Formula & Symmetry & Case & Theory & Result & experimental value \\
\hline
rock-salt CaS & Fm-3m & -0.75% biaxial strain in the (001) plane & PBEsol & mass density 2.717 g cm⁻³; average distance from each atom to its closest neighbor 2.795 Å; shortest bond length from S to its first coordination sphere 2.795 Å; longest S–neighbour distance in the first coordination sphere 2.823 Å; lattice strain Δd/d_0 of the (001) planes 0.252 % & unstrained CaS (cubic, Fm-3m): density 2.6 g/cm³ \\
Ti₃Ag & I4/mmm & - & PBEsol & mass density 6.350 g cm⁻³; average distance from each atom to its closest neighbor 2.779 Å; lattice constant a 3.930 Å; cell length c 8.516 Å; mean bond length between the Ti site and its 12 nearest neighbours 2.858 Å & - \\
211 MAX phase AlNb₂C & - & - & PBEsol & mass density 6.518 g cm⁻³; average distance from each atom to its closest neighbor 2.340 Å; lattice constant a 3.090 Å; cell length c 13.85 Å; mean bond length between the Al site and its 6 nearest neighbours 2.856 Å & density 6.34 g/cm³ (polycrystal), a = 3.107, c = 13.888 Å (polycrystal, aluminium-poor samples) \\
rock-salt BaSe & Fm-3m & -1.5% uniaxial strain along [110] & PBEsol & mass density 5.125 g cm⁻³; average distance from each atom to its closest neighbor 3.268 Å; shortest bond length from Ba to its first coordination sphere 3.268 Å; longest Ba–neighbour distance in the first coordination sphere 3.282 Å; avg. transverse strain ε_T 0.458 % & unstrained BaSe (B1, Fm-3m): density 5.02 g/cm³ \\
ordered In₀.₅Ga₀.₅P₀.₅Sb₀.₅ & P4mm & - & r2SCAN & mass density 5.700 g cm⁻³; average distance from each atom to its closest neighbor 2.599 Å; lattice constant a 3.751 Å; cell length c 6.983 Å; mean bond length between the P site and its 5 nearest neighbours 2.647 Å & - \\
cubic diamond (C) & - & +1.6% [001] uniaxial strain & PBEsol & mass density 3.502 g cm⁻³; average distance from each atom to its closest neighbor 1.547 Å; shortest bond length from C to its first coordination sphere 1.547 Å; longest C–neighbour distance in the first coordination sphere 1.547 Å; avg. transverse strain ε_T -0.172 % & unstrained C (cubic, Fd-3m): density 3.51 g/cm³ \\
RuZr₂C & P6₃/mmc & - & PBEsol & mass density 8.077 g cm⁻³; average distance from each atom to its closest neighbor 2.409 Å; lattice constant a 3.213 Å; cell length c 13.59 Å; mean bond length between the Zr site and its 3 nearest neighbours 2.290 Å & - \\
rock-salt KI & - & - & PBEsol & mass density 3.196 g cm⁻³; average distance from each atom to its closest neighbor 3.507 Å; lattice constant a 7.014 Å; mean bond length between the K site and its 6 nearest neighbours 3.507 Å & density 3.13 g/cm³ (B1), a = 7.066 Å (cubic) \\
rock-salt ScSe & Fm-3m & - & PBEsol & mass density 5.222 g cm⁻³; average distance from each atom to its closest neighbor 2.701 Å; lattice constant a 5.402 Å; mean bond length between the Sc site and its 6 nearest neighbours 2.701 Å & a = 5.437 Å (diffraction) \\
InAgNi₂ & Fm-3m & - & PBEsol & mass density 10.05 g cm⁻³; average distance from each atom to its closest neighbor 2.633 Å; lattice constant a 6.080 Å; mean bond length between the In site and its 8 nearest neighbours 2.633 Å & - \\
NiAs-type MgS & P63/mmc & - & PBEsol & mass density 2.676 g cm⁻³; average distance from each atom to its closest neighbor 2.596 Å; lattice constant a 3.630 Å; cell length c 6.130 Å; mean bond length between the Mg site and its 8 nearest neighbours 2.713 Å & MgS (cubic, Fm-3m): density 2.68 g/cm³ (theoretical density) \\
AlZr₂HfN₄ & I-4m2 & - & PBEsol & mass density 8.338 g cm⁻³; average distance from each atom to its closest neighbor 2.134 Å; lattice constant a 4.471 Å; cell length c 8.847 Å; mean bond length between the Al site and its 6 nearest neighbours 2.160 Å & - \\
cubic CdS & F-43m & - & PBEsol & mass density 4.859 g cm⁻³; average distance from each atom to its closest neighbor 2.522 Å; lattice constant a 5.823 Å; shortest Cd nearest-neighbor distance 2.522 Å & density 4838 kg/m³ (sphalerite), a = 5.833 Å (diffraction) \\
ZnTe & F-43m & under biaxial strain of -1.5% in the (110) plane & PBEsol & mass density 5.844 g cm⁻³; average distance from each atom to its closest neighbor 2.605 Å; shortest bond length from Te to its first coordination sphere 2.605 Å; longest Te–neighbour distance in the first coordination sphere 2.619 Å & unstrained ZnTe (zincblende, F-43m): density 5.72 g/cm³ (300 K) \\
TaWMo2 & Fm-3m & - & PBEsol & mass density 14.56 g cm⁻³; average distance from each atom to its closest neighbor 2.742 Å; lattice constant a 6.333 Å; mean bond length between the Ta site and its 8 nearest neighbours 2.742 Å & - \\
cubic NbC & - & under biaxial strain of +2% in the (001) plane & PBEsol & mass density 7.651 g cm⁻³; average distance from each atom to its closest neighbor 2.211 Å; shortest bond length from Nb to its first coordination sphere 2.211 Å; longest Nb–neighbour distance in the first coordination sphere 2.269 Å; lattice strain Δd/d_0 of the (001) planes -0.635 % & unstrained NbC (Fm-3m): density 7.6 g/cm³ (given as specific gravity) \\
AgMo3 & Pm-3m & - & PBEsol & mass density 10.68 g cm⁻³; average distance from each atom to its closest neighbor 2.792 Å; lattice constant a 3.948 Å; mean bond length between the Mo site and its 12 nearest neighbours 2.792 Å & - \\
Zr4CN3 & P4/mmm & - & PBEsol & mass density 7.227 g cm⁻³; average distance from each atom to its closest neighbor 2.282 Å; lattice constant a 3.239 Å; cell length c 9.176 Å; mean bond length between the Zr site and its 6 nearest neighbours 2.292 Å & - \\
TiHfSi & F-43m & - & PBEsol & mass density 7.022 g cm⁻³; average distance from each atom to its closest neighbor 2.694 Å; lattice constant a 6.220 Å; mean bond length between the Ti site and its 8 nearest neighbours 2.694 Å & - \\
GaScCu₂O₄ & R-3m & SL with (m, n) = (2, 2) & r2SCAN & mass density 5.331 g cm⁻³; average distance from each atom to its closest neighbor 1.895 Å; lattice constant a 3.099 Å; cell length c 68.70 Å; avg. distance from Ga to its 6 NNs 2.034 Å; avg. distance from Sc to its 6 NNs 2.087 Å & - \\
ordered K₀.₅Na₀.₅F & P4/mmm & - & PBEsol & mass density 2.589 g cm⁻³; average distance from each atom to its closest neighbor 2.520 Å; avg. distance from Na to its 6 NNs 2.522 Å; avg. distance from K to its 6 NNs 2.522 Å & - \\
rock-salt CaO & - & under biaxial strain of +1.2% in the (001) plane & PBEsol & mass density 3.358 g cm⁻³; average distance from each atom to its closest neighbor 2.374 Å; shortest bond length from O to its first coordination sphere 2.374 Å; longest O–neighbour distance in the first coordination sphere 2.417 Å; lattice strain Δd/d_0 of the (001) planes -0.599 % & unstrained CaO (cubic, Fm-3m): density 3.34 g/cm³ (298 K) \\
Cd₂CaSb₂ & P-3m1 & - & PBEsol & mass density 6.048 g cm⁻³; average distance from each atom to its closest neighbor 2.931 Å; lattice constant a 4.639 Å; cell length c 7.489 Å; mean bond length between the Sb site and its 7 nearest neighbours 3.023 Å & a = 4.649, c = 7.597 Å (diffraction) \\
Sn₂SrP₂ & P-3m1 & - & PBEsol & mass density 4.914 g cm⁻³; average distance from each atom to its closest neighbor 2.752 Å; lattice constant a 4.900 Å; cell length c 6.289 Å; mean bond length between the Sn site and its 4 nearest neighbours 2.802 Å & - \\